compound; symmetry; case; method; remark; result; expt.
RbAu3S2; P-3m1; -; HSE06; -; volume 31 Å³/atom; -
MnRb₂ClF₄; No. 123; -; r²SCAN+U; -; "largest atomic moment 3.22 μB; magnetisation 0.00 T; lead of parallel spins over the best other order -77 meV per magnetic atom"; -
PbRh; No. 194; -; r²SCAN; -; bulk modulus 125 GPa; -
Lu₂Ba₃O₅Te; No. 123; -; GGA-PBE; -; volume 21 Å³/atom; -
ULa₂N₃; No. 71; -; r²SCAN; -; net moment 0.0 μB/atom; -
alpha-Ga₂O₃; No. 167; -; HSE06; -; "theoretical least direct gap 4.89 eV; density 6.47 g/cm³; energy above competing phases 28 meV/atom"; smallest direct gap 5.3 eV (α (corundum)), density 6480 kg/m³, or 6.48 g/cm³ (α)
Cu₂EuLi₂Ge₂; No. 166; -; GGA-PBE; -; volume 18 Å³/atom; -
SbSO₂F₅; No. 9; -; r²SCAN+D4; -; volume 16 Å³/atom; SbSO2F5 (P21/c): volume 16.68 Å³/atom (diffraction)
P₃O₂I₇; No. 6; -; optB86b-vdW; -; energy of formation -0.4 eV/atom; -
IrNiMg₂O₆; No. 146; -; r²SCAN+U; -; "density 6.39 g/cm³; energy above competing phases 28 meV/atom"; -
Pd₂NaTe₃; No. 164; -; r²SCAN; -; "ratio of the density of states at the Fermi level to its mean on the emptier side 0.070; mean density of states on the emptier side 0.34 per eV per atom"; -
perovskite RuYO₃; -; -; r²SCAN; -; "density 6.91 g/cm³; energy above competing phases 76 meV/atom; cohesive energy 6.23 eV/atom"; -
ZnPr; No. 221; -; GGA-PBE; 4f moments left out; net moment 0.0 μB/atom; -
Ag₂TlPS₄; No. 121; -; r²SCANh; -; net moment 0.0 μB/atom; -
AlZr₂; No. 65; -; r²SCAN; -; volume 20 Å³/atom; -
AuCl; No. 11; -; r²SCAN+D4; -; volume 25 Å³/atom; -
EuGd2O4Br; P4/mmm; -; GGA-PBE; -; volume 18 Å³/atom; -
Cs2SiAs2; Ibam; -; GGA-PBE; -; volume 37 Å³/atom; volume 35.06 Å³/atom (diffraction)
KClO₄; No. 63; -; GGA-PBE; -; energy of formation -0.6 eV/atom; KClO4 (Pnma): formation enthalpy -433.46 kJ/mol (298 K)
ZnRb₃P₂H; No. 8; start: HSE06; G₀W₀@HSE06; -; "least direct gap by G0W0 from HSE06 2.85 eV; excess of the least direct gap over the band gap by G0W0 from HSE06 0.41 eV"; -
VTiB₄; No. 191; -; r²SCAN; -; "shear modulus 262.6 GPa; Young's modulus 599 GPa"; -
CdNaRbTe₂; No. 119; -; HSEsol; -; net moment 0.0 μB/atom; -
CoZn₃O₄; No. 156; -; r²SCAN; -; energy of formation -1.5 eV/atom; -
I; No. 229; -; GGA-PBE; -; net moment 0.1 μB/atom; -
FeO₃H₃; No. 161; -; r²SCAN; -; "density 3.24 g/cm³; energy above competing phases 41 meV/atom; cohesive energy 4.12 eV/atom"; FeO3H3 (phase not stated): density 3.12 g/cm³, cohesive energy 3.9085 eV per atom (298 K)
SnIr₂Li; No. 225; -; r²SCAN; -; "density 14.47 g/cm³; cohesive energy 5.07 eV/atom; states at Fermi level 0.24 per eV per atom"; -
CuPtLaGe₂; No. 129; -; GGA-PBE; -; "density 9.33 g/cm³; energy above competing phases -6 meV/atom; cohesive energy 4.92 eV/atom; states at Fermi level 0.36 per eV per atom"; -
Au₃NaSi; No. 166; -; r²SCAN; -; volume 24 Å³/atom; Au3NaSi (Pa-3): volume 17.72 Å³/atom (diffraction)
BOF; No. 33; -; r²SCAN+D4; -; net moment 0.0 μB/atom; -
TlYbS2; R-3m; -; r²SCAN; -; energy of formation -1.5 eV/atom; -
CoLa₈O; No. 164; -; r²SCAN; -; "density 6.07 g/cm³; energy above competing phases 65 meV/atom; cohesive energy 4.48 eV/atom; states at Fermi level 0.81 per eV per atom"; -
FeNaCl₄; No. 36; -; r²SCAN+U+rVV10; -; volume 24 Å³/atom; FeNaCl4 (P212121): volume 26.45 Å³/atom (diffraction)